[DFT-PBEsol] wurtzite ZnO (space group P63mc), -0.8% biaxial strain in the (0001) plane: theoretical bandgap = 0.69 eV [experimental value: unstrained ZnO (wurtzite, P63mc): band gap = 3.2 eV]
[DFT (LDA)] AlGa2P3 (space group No. 8), Cm site ordering, fraction of unlike pairs = 44%: energy relative to the Cm ordering with 39% unlike pairs = 0.469 meV/atom
[DFT (r2SCAN)] Si3Sn (space group P-4m2), +0.8% biaxial strain in the (001) plane: minimum optical phonon frequency ω_min at the Γ point (imaginary modes negative) = 107.8 cm^-1
[DFT-PBE] wurtzite GaN (space group P63mc), -1% uniaxial strain along [11-20]: unit-cell edge length a = 3.218 Å, lattice parameter c = 5.252 Å, crystal density = 5.941 g/cm3, mean NN distance = 1.962 Å, minimum distance from Ga to its nearest neighbors = 1.962 Å, maximum distance from Ga to its first-shell neighbors = 1.975 Å [experimental value: GaN (wurtzite, P63mc): a = 3.189, c = 5.186 Å (single crystal, 5e+19 carriers per cm³, 298 K, high-pressure grown platelets); unstrained GaN (P63mc): density = 6.087 g/cm³]
[PET-MAD-S 1.6 (machine-learned potential)] Ge3Si5Ti8 (space group No. 10): V/N = 15.0 A^3/atom
[PBE+D3(BJ)] B2NSb (space group No. 38): crystal density = 4.876 g/cm3, mean NN distance = 1.632 Å, unit-cell edge length a = 2.842 Å, lattice parameter b = 6.483 Å, lattice parameter c = 5.819 Å, mean distance d_avg of the 3 nearest atoms from the Sb site = 2.157 Å
[TPSS] Al2NiRu (space group No. 99): V/N = 12.7 A^3/atom
[PET-OMat-S (machine-learned potential)] BC2Ta3 (space group No. 139), pressure: 16 GPa: V/N = 11.0 A^3/atom
[DFT-PBE] C3N5Nb8 (space group No. 47), +1.5% (001) biaxial strain, out-of-plane dimension fixed: density of states within about 0.4 eV of the Fermi energy = 0.438 states/eV per atom, half-trace of the in-plane stress tensor (compression negative) = 9.508 GPa
[SevenNet-l3i5 (machine-learned potential)] wurtzite GaSb (space group P63mc), +2.4% uniaxial strain along [11-20], other dimensions held: minimum optical phonon frequency ω_min at the Γ point (imaginary modes negative) = 43.37 cm^-1
[DFT-PBE] NiPdSi2 (space group No. 99): V/N = 13.2 A^3/atom
[PET-OMat-S (machine-learned potential)] Hg2La (space group No. 191): minimum optical phonon frequency ω_min at the Γ point (imaginary modes negative) = 33.74 cm^-1
[DFT-PBE] AgFe3Ni2Pt6 (space group No. 12), +2.4% biaxial strain parallel to (010): unit-cell edge length a = 9.552 Å, lattice parameter b = 5.443 Å, lattice parameter c = 6.818 Å, crystal density = 14.66 g/cm3, mean NN distance = 2.683 Å, minimum distance from Ni to its nearest neighbors = 2.698 Å
[DFT-PBEsol] AgAuSn8 (space group No. 21): V/N = 24.9 A^3/atom
[DFT (LDA)] GeN2OSi (space group No. 8), -0.5% [100] uniaxial strain (remark: doubtful): hole eff. mass (directional harmonic avg.) = 2.916 m_0
[PET-OMat-S (machine-learned potential)] AgFeGa4Se8 (space group No. 5) (remark: without LO-TO splitting): highest-frequency Γ mode without LO–TO splitting = 257 cm^-1
[PBE+U] MnTlNiO4 (space group Imma): max. atomic spin moment ms = 3.890 Bohr magnetons
[DFT-PBEsol] KLiNbO6Ta (space group No. 146): V/N = 12.3 A^3/atom
[PBE+D3(BJ)] N2Se2VW (space group No. 123), +3% biaxial strain parallel to (001): max. atomic spin moment ms = 1.110 Bohr magnetons, elastic strain energy = 42.55 meV/atom, half-trace of the in-plane stress tensor (compression negative) = 15.35 GPa
[revTPSS] C2Ge5Sn3 (space group No. 44) (remark: doubtful: the k-mesh, or the interpolation on it, may be too coarse): density of states within about 0.2 eV of the Fermi energy = 0.162 states/eV per atom
[DFT (LDA)] B2 PbSe: theoretical bandgap = 0.00 eV [experimental value: PbSe (phase not stated): band gap = 0.26 eV (298 K, direct, at L, optical absorption)]
[DFT-PBEsol] Ba2O6TaTi (space group No. 123): density of states within about 0.2 eV of the Fermi energy = 0.215 states/eV per atom
[MACE-MPA-0 (machine-learned potential)] CaCoOS (space group No. 63) (remark: without LO-TO splitting): highest-frequency Γ mode without LO–TO splitting = 337 cm^-1
[HSE06@PBE] GaIn3P4 (space group No. 115), +1.6% biaxial strain parallel to (001): theoretical direct gap Eg,dir = 1.133 eV [experimental value: In0.75Ga0.25P (P63mc): band gap = 1.6 eV (nanostructure, 10 K, photoluminescence assigned to band-to-band emission)]